## monoclinic Zn$_{3}$In$_{2}$Si$_{3}$N$_{8}$ [Pm]
HSE06@PBE results
calculated band gap: 2.00 eV

## orthorhombic TiPdSi$_{2}$ [Pmn2$_{1}$]
GGA-PBEsol results
calculated band gap: 0.00 eV

## h-BN [P63/mmc], -2% biaxial strain in the (0001) plane
rev-vdW-DF2 results
calculated band gap: 3.65 eV
experimental value: unstrained BN (hexagonal (α-BN), P63/mmc): band gap 6.0 eV (approximate)

## brannerite-type zinc metavanadate [C2/m], pressurized to 8 GPa
HSE results
calculated band gap: 3.41 eV
experimental value: ZnV2O6 (C2/m) at ambient pressure: band gap 2.09 eV (powder, diffuse reflectance)

## cubic manganese disulfide (MnS$_{2}$) [Fd$\bar{3}$m]
TPSS results
calculated band gap: 0.00 eV
experimental value: MnS2 (Pa-3): band gap 2.0 eV (approximate value quoted from Zhou et al.)

## hexagonal WAsBr [P$\bar{6}$m2], pressurized to 4 GPa
LDA results
calculated band gap: 0.00 eV

## 6H-silicon carbide [P6$_{3}$mc], ε$_{biax}$ = +0.5% in the (0001) plane
HSE06@PBE results
calculated band gap: 2.97 eV
experimental value: unstrained SiC (6H, P63mc): band gap 2.86 eV (300 K)

## ZrSn$_{3}$S$_{8}$, freestanding sheet, in-plane uniaxial ε = -1.5%, ⊥ shortest lattice translation
PBE0@PBE results
calculated band gap: 2.44 eV

## hexagonal indium arsenide (InAs) [P6$_{3}$mc], at the lattice parameters of InP
PBE0 results
calculated band gap: 1.87 eV
experimental value: InAs (wurtzite, P63mc): band gap 0.48 eV (nanostructure, 10 K, polarized photocurrent spectroscopy)

## GaAl2P3 [I-4m2]
GGA-PBE results
calculated band gap: 1.59 eV

## monoclinic TaNb$_{2}$VO$_{10}$ [Pm]
LDA results
calculated band gap: 1.56 eV

## monoclinic HfWO$_{4}$ [Pc]
r²SCAN results
remark: doubtful: so small a gap may close between the k-points
calculated band gap: 0.05 eV

## tetragonal strontium stannate
GGA-PBE results
calculated band gap: 1.58 eV
experimental value: SrSnO3 (perovskite, Pnma): optical gap 4.06 eV

## rhombohedral ScInO$_{3}$ [R32]
GGA-PBE results
calculated band gap: 2.98 eV

## CoPbH3 [Cmcm], -1.2% biaxial strain in the (010) plane
r²SCAN+rVV10 results
calculated band gap: 0.00 eV

## VSeTe [R3m]
PBE+D3(BJ) results
calculated band gap: 0.00 eV

## SbInNi2O6 [R3]
HSE03 results
calculated band gap: 2.32 eV

## hexagonal Zr$_{2}$TiC [P6$_{3}$/mmc], ε$_{biax}$ = +1.6% in the (0001) plane
r²SCAN results
calculated band gap: 0.00 eV

## rhombohedral AlGaO$_{3}$ [R$\bar{3}$]
HSE results
calculated band gap: 5.55 eV
experimental value: AlGaO3 (alloy, R-3c): band gap 6.45 eV (film, XPS energy-loss onset)

## orthorhombic ordered Ga$_{0.2}$Al$_{0.8}$P [Imm2], -1% [010] uniaxial strain
PBE+D3(BJ) results
calculated band gap: 1.52 eV

## Ga8TeSe7 [P3m1], -0.8% biaxial strain in the (0001) plane
optB88-vdW results
calculated band gap: 0.45 eV

## hexagonal AlC [P6$_{3}$/mmc]
LAK results
calculated band gap: 0.00 eV

## InGa2AlSe6 [R3], -3% uniaxial strain along [0001]
r²SCAN results
calculated band gap: 0.21 eV

## hexagonal BaAlBO$_{3}$F$_{2}$ [P$\bar{6}$2c], ε$_{biax}$ = -0.5% in the (0001) plane
PBE0@PBE results
calculated band gap: 9.09 eV
experimental value: unstrained BaAlBO3F2 (P-62c): optical gap 7.52 eV (UV absorption edge)